First-principles data

When CrTaO4 (Cmmm, no. 65) is calculated with HSE06, the average volume per atom is 10.8 Å³ per atom.
We ran r²SCAN+rVV10 on ordered CdTe0.5S0.5 (Pmc2_1, no. 26) and found that its average volume per atom is 29.5 Å³ per atom.
We ran r²SCAN on Y2Ir2Ge (Immm) and found that its average volume per atom is 20.0 Å³ per atom.
We ran r²SCAN on CsBi2CuS4 (Cmc2_1, no. 36) and found that its average volume per atom is 27.0 Å³ per atom. In experiments on it, the volume is 26.35 Å³/atom (diffraction).
When EuNiN (Pnma, no. 62) is calculated with r²SCAN, the average volume per atom is 15.8 Å³ per atom.
We ran r²SCAN on NbW2MoB4 (Amm2, no. 38) and found that its average volume per atom is 10.6 Å³ per atom.
When ZrTa3C4 (I4/mmm, no. 139) is calculated with LDA, the average volume per atom is 11.1 Å³ per atom.
When Zn4B6O12Se (I-43m, no. 217) is calculated with r²SCAN+rVV10, the average volume per atom is 9.8 Å³ per atom. Measurements on it find a volume of 9.87 Å³/atom (300 K, diffraction).
When Zr16C (P-3m1, no. 164) (non-spin-polarized) is calculated with r²SCAN, the average volume per atom is 22.6 Å³ per atom.
When SmNiGa2 (Cmmm, no. 65) is calculated with r²SCAN, the average volume per atom is 18.4 Å³ per atom.
When KPt2Te3 (R-3m) is calculated with r²SCAN+rVV10, the average volume per atom is 29.3 Å³ per atom.
We ran r²SCAN+rVV10 on Cu2HgSiS4 (Pmn2_1, no. 31) and found that its average volume per atom is 18.9 Å³ per atom.
When Ca3Cu2Pb2P4 (R-3m, no. 166) is calculated with vdW-DF3-opt2, the average volume per atom is 22.1 Å³ per atom.
We ran r²SCAN+rVV10 on MgAuIn (F-43m, no. 216) and found that its average volume per atom is 22.1 Å³ per atom.
We ran r²SCAN+U+rVV10 on spinel Ni2GeO4 and found that its average volume per atom is 9.9 Å³ per atom.
We ran r²SCAN on LiGdMo2O8 (I-4) and found that its average volume per atom is 12.4 Å³ per atom.
We ran r²SCAN on Ag2HgSnTe2S2 (C2, no. 5) and found that its average volume per atom is 28.9 Å³ per atom.
We ran r²SCAN on Sc24Hf8N32Br (Cm, no. 8) (non-spin-polarized) and found that its average volume per atom is 11.6 Å³ per atom.
We ran r²SCAN on Nb6RuPd (Pm-3, no. 200) and found that its average volume per atom is 17.2 Å³ per atom.
We ran r²SCAN on Mn4Co11Ge5 (R-3m) and found that its average volume per atom is 11.5 Å³ per atom.
When ErScIn6 (P4/mmm, no. 123) is calculated with r²SCAN+rVV10, the average volume per atom is 23.0 Å³ per atom.
We ran r²SCAN on ScMg3 (Pm-3m) and found that its average volume per atom is 22.9 Å³ per atom.
We ran r²SCAN on Nb6RhAu (Pm-3, no. 200) and found that its average volume per atom is 17.4 Å³ per atom.
We ran r²SCAN on SmNiSi2 (Cmcm, no. 63) and found that its average volume per atom is 16.7 Å³ per atom.
When anti-Ruddlesden–Popper Ca4Bi2O is calculated with r²SCAN, the average volume per atom is 26.4 Å³ per atom.
When MgInF5 (C2/c, no. 15) is calculated with r²SCAN+rVV10, the average volume per atom is 12.9 Å³ per atom.
We ran r²SCAN on Rb3SiO3(NH2) (P-1, no. 2) and found that its average volume per atom is 15.9 Å³ per atom.
We ran r²SCAN on Sc3Rh4Cu (P4/mmm) and found that its average volume per atom is 15.4 Å³ per atom.
When RbKMnCl4 (P2_1/m, no. 11) is calculated with r²SCAN+U+rVV10, the average volume per atom is 30.0 Å³ per atom.
When Ca2CoMoO6 (C2/m, no. 12) is calculated with r²SCAN+U, the average volume per atom is 11.6 Å³ per atom.
When Zr2Be17 (R-3m, no. 166) is calculated with r²SCAN+rVV10, the average volume per atom is 9.4 Å³ per atom.
We ran r²SCAN on Cu2HgSiSeS3 (Cm, no. 8) and found that its average volume per atom is 19.9 Å³ per atom.